Computed values

La2NiN in Cmcm was studied in PBEsol, harmonic, where its lowest non-acoustic phonon frequency at Γ using the PBEsol functional (negative values denote imaginary modes) equals 59 cm-1, its ω_max(Γ) (PBEsol, no NAC) equals 338 cm-1, its lowest cell-doubling zone-boundary phonon frequency from PBEsol (imaginary frequencies given as negative) equals 29 cm-1, its PBEsol frequency of the most unstable phonon mode (negative, or 0 if no mode is unstable) equals 0 cm-1, its upper edge of the PBEsol phonon spectrum equals 364 cm-1 and its PBEsol mean phonon frequency ⟨ω⟩ equals 154 cm-1. Within PBEsol, harmonic, Na2AuP in Cmcm is found to have a lowest non-acoustic phonon frequency at Γ using the PBEsol functional (negative values denote imaginary modes) of 54 cm-1, an ω_max(Γ) (PBEsol, no NAC) of 346 cm-1, a lowest cell-doubling zone-boundary phonon frequency from PBEsol (imaginary frequencies given as negative) of 33 cm-1, a PBEsol frequency of the most unstable phonon mode (negative, or 0 if no mode is unstable) of 0 cm-1, an upper edge of the PBEsol phonon spectrum of 346 cm-1 and a PBEsol mean phonon frequency ⟨ω⟩ of 149 cm-1. Within PBEsol, harmonic, YbO in Fm-3m is found to have a lowest non-acoustic phonon frequency at Γ using the PBEsol functional (negative values denote imaginary modes) of 300 cm-1, an ω_max(Γ) (PBEsol, no NAC) of 300 cm-1, a lowest cell-doubling zone-boundary phonon frequency from PBEsol (imaginary frequencies given as negative) of 98 cm-1, a PBEsol frequency of the most unstable phonon mode (negative, or 0 if no mode is unstable) of 0 cm-1, an upper edge of the PBEsol phonon spectrum of 412 cm-1 and a PBEsol mean phonon frequency ⟨ω⟩ of 237 cm-1. CsLa2CuTeSe3 in Cmcm (element: Cu) was studied in PBEsol, harmonic, where its lowest non-acoustic phonon frequency at Γ using the PBEsol functional (negative values denote imaginary modes) equals 35 cm-1, its ω_max(Γ) (PBEsol, no NAC) equals 206 cm-1, its lowest cell-doubling zone-boundary phonon frequency from PBEsol (imaginary frequencies given as negative) equals 20 cm-1, its PBEsol frequency of the most unstable phonon mode (negative, or 0 if no mode is unstable) equals 0 cm-1, its upper edge of the PBEsol phonon spectrum equals 216 cm-1 and its PBEsol mean phonon frequency ⟨ω⟩ equals 108 cm-1. Within PBEsol, harmonic, Ca5Ga3 in I4/mcm is found to have a lowest non-acoustic phonon frequency at Γ using the PBEsol functional (negative values denote imaginary modes) of 62 cm-1, an ω_max(Γ) (PBEsol, no NAC) of 214 cm-1, a lowest cell-doubling zone-boundary phonon frequency from PBEsol (imaginary frequencies given as negative) of 32 cm-1, a PBEsol frequency of the most unstable phonon mode (negative, or 0 if no mode is unstable) of 0 cm-1, an upper edge of the PBEsol phonon spectrum of 216 cm-1 and a PBEsol mean phonon frequency ⟨ω⟩ of 125 cm-1. Within PBEsol, harmonic, Nb2Sn in Pnma (element: Sn) is found to have a lowest non-acoustic phonon frequency at Γ using the PBEsol functional (negative values denote imaginary modes) of 89 cm-1, an ω_max(Γ) (PBEsol, no NAC) of 238 cm-1, a lowest cell-doubling zone-boundary phonon frequency from PBEsol (imaginary frequencies given as negative) of 49 cm-1, a PBEsol frequency of the most unstable phonon mode (negative, or 0 if no mode is unstable) of 0 cm-1, an upper edge of the PBEsol phonon spectrum of 242 cm-1 and a PBEsol mean phonon frequency ⟨ω⟩ of 164 cm-1. In2Si2O7 in C2/m was studied in PBEsol, harmonic, where its lowest non-acoustic phonon frequency at Γ using the PBEsol functional (negative values denote imaginary modes) equals 107 cm-1, its ω_max(Γ) (PBEsol, no NAC) equals 1121 cm-1, its lowest cell-doubling zone-boundary phonon frequency from PBEsol (imaginary frequencies given as negative) equals 67 cm-1, its PBEsol frequency of the most unstable phonon mode (negative, or 0 if no mode is unstable) equals 0 cm-1, its upper edge of the PBEsol phonon spectrum equals 1182 cm-1 and its PBEsol mean phonon frequency ⟨ω⟩ equals 442 cm-1. Experiment gives In2Si2O7 (C2/m) a highest zone-centre phonon of 1175 cm⁻¹ (infrared spectroscopy). delafossite CuRhO2 in R-3m (element: Cu) was studied in PBEsol, harmonic, where its lowest non-acoustic phonon frequency at Γ using the PBEsol functional (negative values denote imaginary modes) equals 138 cm-1, its ω_max(Γ) (PBEsol, no NAC) equals 686 cm-1, its lowest cell-doubling zone-boundary phonon frequency from PBEsol (imaginary frequencies given as negative) equals 43 cm-1, its PBEsol frequency of the most unstable phonon mode (negative, or 0 if no mode is unstable) equals 0 cm-1, its upper edge of the PBEsol phonon spectrum equals 704 cm-1 and its PBEsol mean phonon frequency ⟨ω⟩ equals 370 cm-1. Within PBEsol, harmonic, Be2Al2S5 in C2 is found to have a lowest non-acoustic phonon frequency at Γ using the PBEsol functional (negative values denote imaginary modes) of 149 cm-1, an ω_max(Γ) (PBEsol, no NAC) of 590 cm-1, a lowest cell-doubling zone-boundary phonon frequency from PBEsol (imaginary frequencies given as negative) of 89 cm-1, an upper edge of the PBEsol phonon spectrum of 622 cm-1, a PBEsol mean phonon frequency ⟨ω⟩ of 328 cm-1 and an edge ratio ν_high/ν_low of the lowest-frequency vibrational band gap calculated with PBEsol (1 if no gap opens) of 1.12. HfZr in P-6m2 was studied in PBEsol, harmonic, where its lowest non-acoustic phonon frequency at Γ using the PBEsol functional (negative values denote imaginary modes) equals 69 cm-1, its ω_max(Γ) (PBEsol, no NAC) equals 199 cm-1, its lowest cell-doubling zone-boundary phonon frequency from PBEsol (imaginary frequencies given as negative) equals 47 cm-1, its PBEsol frequency of the most unstable phonon mode (negative, or 0 if no mode is unstable) equals 0 cm-1, its upper edge of the PBEsol phonon spectrum equals 207 cm-1 and its PBEsol mean phonon frequency ⟨ω⟩ equals 121 cm-1. half-Heusler MgAuSn in F-43m was studied in PBEsol, harmonic, where its lowest non-acoustic phonon frequency at Γ using the PBEsol functional (negative values denote imaginary modes) equals 132 cm-1, its ω_max(Γ) (PBEsol, no NAC) equals 210 cm-1, its lowest cell-doubling zone-boundary phonon frequency from PBEsol (imaginary frequencies given as negative) equals 48 cm-1, its PBEsol frequency of the most unstable phonon mode (negative, or 0 if no mode is unstable) equals 0 cm-1, its upper edge of the PBEsol phonon spectrum equals 223 cm-1 and its PBEsol mean phonon frequency ⟨ω⟩ equals 136 cm-1. HfVH3 in P4/nmm (element: H) was studied in PBEsol, harmonic, where its lowest non-acoustic phonon frequency at Γ using the PBEsol functional (negative values denote imaginary modes) equals 95 cm-1, its ω_max(Γ) (PBEsol, no NAC) equals 1367 cm-1, its lowest cell-doubling zone-boundary phonon frequency from PBEsol (imaginary frequencies given as negative) equals 48 cm-1, its PBEsol frequency of the most unstable phonon mode (negative, or 0 if no mode is unstable) equals 0 cm-1, its upper edge of the PBEsol phonon spectrum equals 1401 cm-1 and its PBEsol mean phonon frequency ⟨ω⟩ equals 821 cm-1.